- surface reaction CH₂CHC(O)CHCC(ads) + O(ads) → CHCHC(O)CHCC(ads) + OH(ads) on Rh(211): RPBE//rev-vdW-DF2 activation barrier from the separately adsorbed reactants 1.53 eV
- ZrN in Fm-3m, H trapped at a vacancy of Zr, H next to 1 N: PBEsol on rescaled r²SCAN geometries (remark: not checked against measurements) binding energy of interstitial H to the vacancy (positive if they attract, without zero-point energy) 0.90 eV, binding energy of interstitial H to the vacancy (positive if they attract, with zero-point energy from r2SCAN) 0.88 eV
- gaseous RuCpMe⁻, doublet, anion of: (cyclopentadienyl)(methyl)ruthenium: PBE0-D3(BJ)//ωB97X-D3(BJ) (remark: a ground state's spin is unsure) electronic energy of the quartet relative to the doublet 0.09 eV
- polar orthorhombic HfO₂ in Pca2₁, complex formed by C on the O site and a H interstitial, charge -3, at a 4-fold site of O, C1 symmetry, atom: the defect's C, with 4 Hf as neighbours: r2SCAN single-atom (Einstein) wavenumber (stiffest axis, with all other atoms held) 803 cm-1, single-atom (Einstein) wavenumber (middle axis, with all other atoms held) 723 cm-1, single-atom (Einstein) wavenumber (softest axis, with all other atoms held) 669 cm-1
- ZnO (wurtzite), Hf content 4.17% of cation sites, compensating cation vacancies 4.17% of cation sites, fully relaxed Zn₄₄Hf₂O₄₈ supercell, one special quasi-random structure: HSE06 (remark: this method missed its lab check) calculated band gap (counting any defect levels) 2.2 eV
- CoSi₂ in Fm3̄m, isolated 0.71 nm thick (100) slab, 5 atomic layers thick, Si-terminated top and bottom, top side covered with 7.1 ordered F adatoms per nm², current in the [011] direction at 300 K: RPBE on rescaled r²SCAN geometries (remark: not checked against measurements) ballistic conductance per width (Fermi level shifted by -0.2 eV) 7.38 G₀/nm, ballistic conductance per width (Fermi level shifted by -0.1 eV) 6.99 G₀/nm, ballistic conductance per width (Fermi level shifted by +0.1 eV) 7.65 G₀/nm, ballistic conductance per width (Fermi level shifted by +0.2 eV) 7.26 G₀/nm
- dimerized Si(100)-(2×1) with one NH₂ at the same end of every dimer in the row and one H at the opposite end, etch step (*Si)2(*SiH)Si(NH2) + HF(g) → (*Si)2SiF(NH2) + *SiH2 (HF breaking the Si-Si dimer bond), periodic slab with a lateral area of 1.18 nm²: transition-state theory on HSE06-D3(BJ)//r²SCAN+rVV10 (remark: r2SCAN+rVV10 missed its lab check on barriers; a higher saddle may lie on the way) log10 of the rate of crossing the barrier in s⁻¹ (from the gas at 1 Torr, per free site, 250 °C) -7.2, log10 of the rate of crossing the barrier in s⁻¹ (from the gas at 1 Torr, per free site, 600 °C) -2.8, log10 of the rate constant of crossing the barrier in s⁻¹ (from the adsorbed state, 25 °C) -16.6, log10 of the rate constant of crossing the barrier in s⁻¹ (from the adsorbed state, 250 °C) -3.6, log10 of the rate constant of crossing the barrier in s⁻¹ (from the adsorbed state, 600 °C) 3.4
- hydroxylated α-Al₂O₃(0001) slab bearing 15.3 bridging OH per square nanometer of surface, band of the antisymmetric deformation of CH3 bonded to C (mixed with the antisymmetric deformation of CH3 bonded to O; 4 modes per cell) at the reacting site after the step O-H* + Hf(MeCp)2Me(OMe) → O-Hf(MeCp)2(OMe)* + CH4, lateral cell size 1.4 nm²: PBEsol (remark: not checked against measurements; the product may have lower forms) infrared intensity (per cell, field normal to the surface) 9.6 km/mol
- COOH adsorbed on the Si-terminated C54 TiSi₂(111) surface: r²SCAN+rVV10//rev-vdW-DF2 (remark: the same calculation in rev-vdW-DF2 missed its lab check) formation energy (against H2O(g), CH4(g) and H2(g)) 2.01 eV
- single-silanol-terminated (101) surface of α-cristobalite SiO₂ with a hydroxyl density of 4.9 nm⁻², etch step (*O)3ZrF + H2O(g) → (*O)2ZrF(OH)···*OH (H2O adding across the Zr-O back bond; Zr in place of the reacting Si atom), periodic slab with a lateral area of 1.63 nm²: HSE06-D3(BJ)//r²SCAN+rVV10 with a CCSD(T) cluster correction (remark: r2SCAN+rVV10 missed its lab check on barriers) activation barrier (from the adsorbed state) 0.95 eV, transition-state energy (relative to the separated reactants) -0.11 eV, reverse barrier 0.20 eV
- a-InGaZnO₄ (low density, 5.53 g/cc), O atom (of a hydroxyl; neighbours Ga at 1.98 Å (which has 5 O), Zn at 2.04 Å (5 O), Ga at 2.26 Å (5 O); H at 0.967 Å; 0.97 Å from the defect) at interstitial H (charge +1; as a hydroxyl; nearest metals Zn at 2.4 Å, Ga at 2.6 Å, Ga at 2.6 Å, In at 3.1 Å and Zn at 3.2 Å): r2SCAN (remark: not checked against measurements; a learned potential made the glass; without the cell's charged background, about 0.2 eV higher per unit of positive charge; with the core hole its sign may differ) initial-state O 1s binding-energy shift (relative to its element's mean in the defect-free film) 1.04 eV, initial-state O 1s binding-energy shift (relative to the same atom without the defect) 1.81 eV
- amorphous In-Ga-Zn oxide (In:Ga:Zn = 1:1:4), O atom (bonded to 1 In, 1 Ga and 2 Zn at 1.87 to 2.23 Å), defect-free, quenched sample 3: r2SCAN (remark: such values missed their lab check; a learned potential made the glass) quadrupole coupling C_Q of ¹⁷O 2.67 MHz, field-gradient asymmetry η 0.80
- bare m-WO₃(001) surface, ordered monolayer of the thiol C12H10S (R-SH → RS* + H*, R = biphenyl-4-yl, H* on a surface anion), 3.69 × 10¹⁴ molecules/cm², 2 per cell: BEEF-vdW on rev-vdW-DF2 geometries (remark: not checked against measurements; protons moved, so the layer isn't quite the equation's product) reaction energy per molecule (from the uncoated surface and the gas, negative if favourable) -0.94 eV
- YPdSn in Pnma, relaxed using the r2SCAN functional, b the shortest axis and c the longest: PBEsol + Boltzmann transport with a constant mean free path (remark: the same calculation in r2SCAN missed its lab check; a component's sign depends on the scattering that is assumed) ordinary weak-field Hall coefficient at 295 K (negative if electron-like) (field along a) 5.82 ×10⁻¹⁰ m³/C, ordinary weak-field Hall coefficient at 295 K (negative if electron-like) (field along b) -0.402 ×10⁻¹⁰ m³/C, ordinary weak-field Hall coefficient at 295 K (negative if electron-like) (field along c) 3.54 ×10⁻¹⁰ m³/C, ordinary weak-field Hall coefficient at 295 K (negative if electron-like) (averaged over directions) 2.98 ×10⁻¹⁰ m³/C
- C15 Al₂Y: r2SCAN lattice constant a 7.8549 Å [measured: a = 7.864 Å (X-ray diffraction)]
- elementary step SiCl₃CH₃* → SiCl₂CH₃* + Cl* on the Si-terminated (011) surface of MnP-type RhSi (axes b < a < c): harmonic transition-state theory on RPBE//rev-vdW-DF2 (remark: the reactant is unbound in this method, so this means little) log10 of the forward rate constant in s⁻¹ (200 °C) -0.3, log10 of the forward rate constant in s⁻¹ (300 °C) 1.9, log10 of the forward rate constant in s⁻¹ (400 °C) 3.5
- H⁻ formation from gaseous Si(O)HBr by electron-induced ion-pair dissociation, leaving SiOBr⁺: B2GP-PLYP-D3(BJ)//ωB97X-D3(BJ) (remark: not checked against measurements) thermochemical threshold energy at 0 K 11.89 eV
- clean monoclinic ZrO₂(1̄11) surface, surface O atom (bonded to 2 Zr, and to Cl of the adsorbate; 0.1 Å above the adsorbate-free surface's top heavy atom) beside reacted Cl2 (split into Cl (on O) and Cl (on Zr)), coverage 0.75 × 10¹⁴ cm⁻²: r²SCAN ΔSCF on r²SCAN+rVV10 geometries (remark: its lab check passed, but had no case like this; other products may be lower) initial-state part of the O 1s shift (relative to the substrate's own line) 1.53 eV
- In-Ga-Zn oxide (amorphous, 4:2:3 metal atomic ratio), In atom (with a share of the trapped electrons; neighbours O at 2.15, 2.16, 2.16, 2.27 and 2.52 Å; nearest metal In at 3.09 Å; 1.73 Å from the defect) at an O vacancy (charge 0; the missing O was bonded to 3 In and 1 Zn; nearest metals In at 1.7 Å, In at 2.1 Å, Zn at 2.4 Å, In at 2.7 Å and Zn at 3.1 Å): HSE06 ΔSCF on r²SCAN geometries (remark: not checked against measurements; a learned potential made the glass; it may ionize in a larger cell) core-level In 3d binding-energy shift (relative to its element's mean in the defect-free film) -0.73 eV
- gas-phase ion-pair formation e⁻ + SH(OMe) → S(OMe)⁺ + H⁻ + e⁻: r²SCAN-D4//ωB97X-D3(BJ) (remark: not checked against measurements) thermochemical threshold energy at 0 K 11.24 eV
- initially clean Al(111) after adsorption of 10.9 F atoms per nm², reaction 1/2 F2(g) → F(surface), lateral cell area of 0.83 nm²: rev-vdW-DF2//r²SCAN+rVV10 (remark: r2SCAN+rVV10 missed its lab check; a rebuilt layer, which a real surface needn't reach) mean reaction energy (from zero up to this coverage) -4.43 eV, mean reaction energy (from 7.3 per nm² up to this coverage) -4.50 eV
- an O vacancy in amorphous Ga-Zn oxide (Ga:Zn = 1:2), 156-atom sample no. 1: r2SCAN (remark: a learned potential made the glass; not checked against measurements; the RPA puts such levels lower in energy) transition level below conduction band (+2/0, between each charge's most stable site) -0.08 eV
- the gas-phase reaction Al(CH3)ClF → AlF + CH3Cl: PBE0-D3(BJ) (remark: the same calculation in ωB97M-V missed its lab check on main-group barriers; a bond opens before this saddle, over an unknown barrier) activation enthalpy at 298 K (one step) 418.8 kJ/mol, activation entropy at 298 K and 1 bar (one step) 8 J/(mol K)
- CNCO adsorbed on the Ru(101̄5) surface: r²SCAN+rVV10//rev-vdW-DF2 (remark: the same calculation in rev-vdW-DF2 missed its lab check) formation energy (against CH4(g), NH3(g), H2O(g) and H2(g)) 3.35 eV